Computed values

Calculations on orthorhombic Tl2ClI (Amm2, No. 38) (under biaxial strain of -0.8% in the (001) plane) with rev-vdW-DF2 yield a calculated smallest direct gap of 1.570 eV. With mBJ, we obtain for rhombohedral SnGeTe2 (R-3m, No. 166) a calculated smallest direct gap of 0.436 eV. Calculations on NaOH (Pbcm) with PBE0@PBE yield a calculated smallest direct gap of 5.996 eV. With GW (G0W0@PBE), we obtain for BAlN2 (P3m1) a calculated smallest direct gap of 6.490 eV. With HSE, we obtain for cubic lead(II) titanate a calculated smallest direct gap of 2.753 eV. With HSE, we obtain for AgTaO3 (Cmcm) a calculated smallest direct gap of 3.454 eV. With r²SCAN+D4, we obtain for Sb2O3 (Fd-3m) a calculated smallest direct gap of 3.643 eV. As measured, Sb2O3 (Pccn) has an optical gap of 3.32 eV (taking the transition as direct, at an unstated temperature, by diffuse reflectance, on a powder). With HSE06@PBE, we obtain for a sheet of Zr3Hf2S10 (+2.4% in-plane biaxial strain) a calculated smallest direct gap of 2.527 eV. Calculations on monoclinic CuSbS2O8 (Pm, No. 6) (under biaxial strain of -1.6% in the (001) plane) with GGA-PBEsol (remark: doubtful: the gap is so narrow that the bands may be crossed or inverted) yield a calculated smallest direct gap of 0.280 eV. Calculations on trigonal tricalcium diphosphide (P-3m1, No. 164) ([11-20] axis strained by +2%, remaining dimensions unchanged) with GLLB-SC yield a calculated smallest direct gap of 2.956 eV. With r²SCAN+rVV10, we obtain for monoclinic Bi2Sb2Se3Te3 (Cm, No. 8) a calculated smallest direct gap of 0.370 eV. With GW (G0W0@PBE), we obtain for SiSn (F-43m) (+2% uniaxial strain along [111]) a calculated smallest direct gap of 0.729 eV. With HSE, we obtain for Janus SnSSe (P3m1, No. 156) a calculated smallest direct gap of 2.060 eV. With DFT-LDA, we obtain for tetragonal ZnLaAsO (P4/nmm, No. 129) (at 4 GPa) a calculated smallest direct gap of 0.304 eV. In the lab, ZnLaAsO (tetragonal ZrCuSiAs-type, P4/nmm) at ambient pressure shows a band gap of 1.5 eV (quoted from earlier work). With revTPSS, we obtain for trigonal AlGaCu2O4 (P-3m1, No. 164) (-1% axial strain in the [11-20] direction) a calculated smallest direct gap of 2.195 eV. With HSE06@PBE, we obtain for trigonal SnSi5C6 (P3m1, No. 156) (+1% axial strain in the [0001] direction) a calculated smallest direct gap of 3.371 eV. With PBE0, we obtain for monoclinic SnZnSi2O7 (C2, No. 5) a calculated smallest direct gap of 5.679 eV. With r²SCANh, we obtain for trigonal CuScS2 (P3m1, No. 156) (at 1.5 GPa) a calculated smallest direct gap of 2.478 eV. When CuScS2 (P3m1) at ambient pressure is measured, the smallest direct gap is 2.3 eV (optical absorption). Calculations on monoclinic BiCs2AsO4 (C2, No. 5) (lattice fixed to that of Cs2BiSbO4) with GGA-PBEsol yield a calculated smallest direct gap of 2.094 eV. Calculations on wurtzite MgSe (P63mc) (+1.8% shear strain between [0001] and [11-20]) with GW (G0W0@PBE) yield a calculated smallest direct gap of 4.126 eV. When unstrained MgSe (zinc blende, F-43m) is measured, the band gap is 4.05 eV (300 K). With HSE06@PBE, we obtain for a sheet of MoWO6 (uniaxial ε = -2.4% along the shortest lattice translation) a calculated smallest direct gap of 4.110 eV. Calculations on tetragonal aluminum orthotantalate (P-4m2, No. 115) with GW (G0W0@PBE) yield a calculated smallest direct gap of 4.484 eV. With rSCAN, we obtain for SnGeSi2O8 (Pmmm) (+2.4% uniaxial strain along [010]) a calculated smallest direct gap of 3.054 eV. With DFT-LDA, we obtain for a sheet of SnPtS2Se2 (+2% uniaxial strain in its plane, at right angles to a shortest lattice vector) a calculated smallest direct gap of 1.240 eV.